Computed values

compound, symmetry, system, experimental value, functional, remark, result
TiRhAl, "P63/mmc, no. 194", -, -, HISS, -, density of states within about 0.2 eV of the Fermi level 0.470 states/eV per atom
Ba3SrTe2Br4, "Pm, no. 6", -, -, rVV10, -, energy of formation -2.17 eV per atom
HfSe, "P4/nmm, no. 129", -, -, HSE06+D3(BJ), -, calculated band gap 0.00 eV
Heusler Co2MnGa, Fm-3m, -0.8% uniaxial strain along [110], "unstrained Co2MnGa (L2_1 full Heusler, Fm-3m): band gap = 0 eV (metallic, no gap)", DFT-HSE06, -, calculated band gap 0.00 eV
Sn6S5Se, "C2/m, no. 12", -, -, DFT-r2SCAN, -, volume 25.0 Å³ per atom
NbTi2Ru3, "P4/mmm, no. 123", -, -, PET-OMAD-S (machine-learned potential), -, bulk modulus 217 GPa
Y3Ir2Zn, "P4/mmm, no. 123", at the lattice parameters of Y3Ir2Au, -, r2SCAN+D3(BJ)-ATM, doubtful, density of states within about 0.2 eV of the Fermi level 0.438 states/eV per atom
BaPdInZn2, "I4mm, no. 107", -, -, rev-vdW-DF2, -, density of states within about 0.2 eV of the Fermi level 0.587 states/eV per atom
TiNb2TaC4, "Pmm2, no. 25", -, -, OFR2, -, volume 10.9 Å³ per atom
BeOsPb, I4mm, -, -, DFT (LDA), -, energy of formation 0.37 eV per atom
LaMgZn2Al2, "P-3m1, no. 164", -, -, DFT-PBEsol, -, density of states within about 0.2 eV of the Fermi level 0.453 states/eV per atom; shear modulus (Hill average) 38.83 GPa; Young's modulus (Hill average) 97.97 GPa; elastic constant C11 138.9 GPa; elastic constant C12 43.13 GPa; elastic constant C13 39.84 GPa
Ca2Ag3La, "P4/mmm, no. 123", -, -, DFT-HSE06, doubtful: it includes the strain energy of another functional's geometry, energy of formation -0.26 eV per atom